Simulation summary

Formula, Space group, System, Method, Remark, Result, measured
orthorhombic CaZrO3, -, -, B3LYP, -, formation energy from the elements -3.63 eV atom⁻¹, "formation enthalpy -1766.9 kJ/mol (perovskite, 298.15 K)"
CsYCdSe3, Cmcm, -, revPBE, -, calculated energy gap 2.17 eV, "optical gap 2.54 eV (for light along the 11.1 Å axis, at an unstated temperature, by optical absorption, on a single crystal)"
triclinic CuWO4, -, -, r2SCAN0, -, bulk modulus 131 GPa, bulk modulus 139 GPa
C15 SmRh2, -, -, r2SCAN-L, -, volume per atom 18.3 Å3/atom, volume 17.61 Å³/atom (diffraction)
wurtzite CdS, P63mc, -, DFT-r2SCAN, -, cohesive energy per atom 2.81 eV atom⁻¹, cohesive energy 2.84 eV per atom (heats of formation)
calcite-type MnCO3, -, -, r2SCAN0, -, single-crystal elastic constant C33 132 GPa; single-crystal elastic constant C44 46.1 GPa; single-crystal elastic constant C66 66.1 GPa, "C33 133 GPa (Brillouin scattering), C44 44.5 GPa (Brillouin scattering), C66 66 GPa (Brillouin scattering)"
rutile-type CoF2, -, -, r2SCAN+D4, -, calculated E_g (direct) 1.79 eV, -
hashemite (BaCrO4), -, -, revTPSS, from a calculation that gave no moduli, single-crystal elastic constant C11 86.2 GPa; single-crystal elastic constant C12 40.8 GPa; single-crystal elastic constant C13 38.9 GPa; single-crystal elastic constant C33 103 GPa; single-crystal elastic constant C44 -2.5 GPa; single-crystal elastic constant C66 15.5 GPa, -
trigonal CaI2, P-3m1, -, DFT-HSE06, -, calculated E_g (direct) 5.39 eV, -
hcp Gd, -, -, BEEF-vdW, -, volume per atom 33.7 Å3/atom, volume 33.10 Å³/atom (diffraction)
rock salt CoO, -, -, vdW-DF2, -, local spin moment on Co 2.39 μB, "ordered moment 3.8 μB (for Co, bulk)"
chalcopyrite ZnSiAs2, -, -, DFT-r2SCAN, -, volume per atom 21.5 Å3/atom, -
tetragonal BaTiO3, -, -, DFT-r2SCAN, -, formation energy from the elements -3.42 eV atom⁻¹, formation enthalpy -1659.8 kJ/mol (298 K)
scheelite LiYF4, -, -, BLYP, -, lattice parameter a 5.260 Å; unit cell dimension c 10.912 Å, "a = 5.167, c = 10.733 Å (scheelite)"
tetragonal FeSb2O4, P4_2/mbc, -, "HSE06, corrected for spin-orbit coupling", -, calculated energy gap 2.04 eV, -
cubic KI, Fm-3m, -, DFT-PBE, -, formation energy from the elements -1.50 eV atom⁻¹, formation enthalpy -78.88 kcal/mol (298 K)
epsilon-FeSi, -, -, OFR2, -, formation energy from the elements -0.44 eV atom⁻¹, formation enthalpy -80.33 kJ/mol (298 K)
beta-CdTeO3, -, -, r2SCANh, -, formation energy from the elements -1.23 eV atom⁻¹, CdTeO3 (amorphous): formation enthalpy -618 kJ/mol
tetragonal TbPO4, I4_1/amd, -, MS2, -, lattice parameter a 6.912 Å; unit cell dimension c 6.014 Å, "a = 6.94, c = 6.068 Å (tetragonal)"
Ta2AlC MAX phase, P6_3/mmc, -, revPBE, "the same as without the splitting, since it is a metal in revPBE", highest Γ-point phonon frequency including LO-TO splitting 653 cm-1, -
berthierite (FeSb2S4), -, -, rev-vdW-DF2, -, volume per atom 19.7 Å3/atom, volume 21.77 Å³/atom (diffraction)
tetragonal USi2, I4_1/amd, -, PBE0, -, lattice parameter a 3.927 Å; unit cell dimension c 14.695 Å, a = 3.98 Å (X-ray diffraction)
Cs2SnP2Se6, P21/c, -, DFT-HSE06, -, calculated energy gap 2.82 eV, band gap 2.06 eV (monoclinic)
geikielite (MgTiO3), -, -, HSEsol, "of the electrons alone, at long wavelengths", refractive index n 2.03; birefringence magnitude 0.232, "refractive index 2.19 (geikielite (hexagonal), mean index)"
demicheleite-(Br) (BiSBr), -, -, r2SCANh, -, volume per atom 28.8 Å3/atom, volume 26.00 Å³/atom (diffraction)
CsCeCdSe3, Cmcm, -, DFT-r2SCAN, -, formation energy from the elements -1.63 eV atom⁻¹, -
orthorhombic BiPS4, Ibca, on the r2SCAN+rVV10 structure, DFT-HSE06, -, calculated energy gap 2.30 eV, -
L12-ordered CoPt3, -, -, DFT-PBE, -, formation energy from the elements -0.06 eV atom⁻¹, -
cubic Na2Te, Fm-3m, -, DFT-PBE, -, lattice parameter a 7.338 Å, a = 7.329 Å (antifluorite)
YbAs, Fm-3m, -, DFT (LDA), -, formation energy from the elements -1.22 eV atom⁻¹, formation enthalpy -61.8 kcal/mol (NaCl structure)
chalcopyrite AgAlTe2, -, on the r2SCAN+rVV10 structure, LAK, -, calculated energy gap 1.98 eV, band gap 2.3 eV
T′-phase Nd2CuO4, -, -, DFT-PBE, "the same as without the splitting, since it is a metal in PBE", highest Γ-point phonon frequency including LO-TO splitting 492 cm-1, -